First-principles data

According to r2SCAN+U, Sr₅Ca₃Mn₃Ti₅O₂₄ (P1, no. 1) has a volume of 11.3 Å³/atom.

At the r2SCAN+rVV10 level, Pr₂GeBrCl (P3m1, no. 156) shows a volume of 30.5 Å³/atom.

According to r²SCAN, YMg11Rh (C2/m) has a volume of 21.9 Å³/atom.

According to r²SCAN, Mg₂Ag₉Sn (P4/mmm, no. 123) has a volume of 17.9 Å³/atom.

At the r2SCAN+rVV10 level, K₂P₃ (Fddd, no. 70) shows a volume of 28.0 Å³/atom.

According to r²SCAN, MgHfZr₂N₄ (P2/m, no. 10) has a volume of 11.6 Å³/atom.

According to r²SCAN, AgZnPO₄ (I4̄, no. 82) has a volume of 14.2 Å³/atom. In experiments on AgZnPO4 (P21/c), the volume is 14.08 Å³/atom (296 K, diffraction).

According to r²SCAN, RbPTeO₅ (P1̄, no. 2) has a volume of 16.9 Å³/atom.

According to r2SCAN+U, Cs₂NpCl₄F₂ (I4/mmm, no. 139) has a volume of 32.1 Å³/atom.

According to r²SCAN, Sc₂Pd₃Si₂ (Pbam, no. 55) has a volume of 16.1 Å³/atom.

At the r²SCAN level, AgAuV2S4 (P-3m1) shows a volume of 17.3 Å³/atom.

At the r²SCAN level, Tm₃Ru₂Ge₃ (Cmcm, no. 63) shows a volume of 19.3 Å³/atom.